At the revPBE level, P<sub>2</sub>Se<sub>5</sub> (P2<sub>1</sub>/c) (remark: it relaxed far from the starting structure) shows a formation energy of -0.05 eV per atom.
In experiments on BiIO (P4/nmm), the smallest direct gap is 1.94 eV (298 K, optical absorption). At the evGW0 level, tetragonal BiIO (P4/nmm) (lattice parameters and atomic positions from r2SCAN+rVV10) shows a computed E<sub>g</sub> (direct) of 3.18 eV.
According to rVV10, cubic H<sub>2</sub>La has a net magnetization of 0.00 μB/atom.
Experiment gives CN2Sr (phase not stated) a formation enthalpy of -72.5 kcal/mol, or -0.786 eV/atom (298 K). According to r2SCAN meta-GGA, β-CN<sub>2</sub>Sr has a formation energy of -0.98 eV per atom.
When BiFeO3 (R3c) is measured, the bulk modulus is 100 GPa (powder, synchrotron XRD in a diamond anvil cell at room temperature). At the HSEsol level, R-phase BiFeO<sub>3</sub> shows a bulk modulus B<sub>0</sub> of 117 GPa.
At the RPA level, Sc<sub>5</sub>Pb<sub>3</sub> intermetallic (P6<sub>3</sub>/mcm) (at the r²SCAN equilibrium geometry) shows a cohesive energy of 4.14 eV per atom.
In experiments on As2O3 (P21/c), the formation enthalpy is -313 kcal/mol for As4O6 (monoclinic, 298 K). At the optB88-vdW level, claudetite (As<sub>2</sub>O<sub>3</sub>) (P2<sub>1</sub>/c) shows a formation energy of -1.32 eV per atom.
At the r2SCAN meta-GGA level, Ba<sub>2</sub>Ge<sub>2</sub>O<sub>8</sub>Ti (Cmm2) (lattice parameters and atomic positions from r2SCAN+rVV10) shows a high-frequency dielectric constant of 3.31.
According to rVV10, Li2MoO3(TeO3) (P21/c) has an a-axis length of 5.409 Å, a b lattice parameter of 13.225 Å, a unit-cell parameter c of 8.480 Å and a ∠(a, c) of 124.90 °.
Experimentally, AgF (Fm-3m) has a formation enthalpy of -205 kJ/mol, or -1.06 eV per atom (at 298 K, from a thermochemical table). At the BEEF-vdW level, rock-salt AgF (Fm-3m) shows a formation energy of -1.10 eV per atom.
In the lab, F2Ni (P42/mnm) shows a = 4.65, c = 3.083 Å (rutile). According to revPBE, rutile F<sub>2</sub>Ni (P4<sub>2</sub>/mnm) has an a-axis length of 4.787 Å and a unit-cell parameter c of 3.125 Å.
According to r2SCAN+D3, Cs2AgBiBr6 (Fm-3m) has a mean atomic volume of 35.8 A^3/atom.
At the optB86b-vdW level, orthorhombic CaGeO<sub>3</sub> perovskite shows a c<sub>33</sub> of 306 GPa, a c<sub>44</sub> of 117 GPa and a c<sub>66</sub> of 135 GPa.
When YbVO4 (I41/amd) is measured, the volume is 12.87 Å³/atom (diffraction). At the HSE06 hybrid DFT level, YbVO<sub>4</sub> (ytterbium vanadium oxide) (I4<sub>1</sub>/amd) shows a mean atomic volume of 12.9 A^3/atom.
In the lab, GdAs (Fm-3m) shows a formation enthalpy of -74.4 kcal/mol, or -1.61 eV/atom (NaCl structure). According to r2SCAN0, GdAs (Fm-3m) has a formation energy of -1.83 eV per atom.
According to HSE06 with spin-orbit coupling, Ag7PbP3S12 (P21/c) (on the r2SCAN structure) has a computed E<sub>g</sub> (direct) of 2.36 eV.